DFT results

MnN (Pmmn) / r²SCAN / bulk elastic modulus 96 GPa; vs measured: MnN (I4/mmm): bulk modulus 173 GPa (powder, X-ray diffraction in a diamond anvil cell)
CaS3O10 (P21/c) / r²SCAN / bulk elastic modulus 31 GPa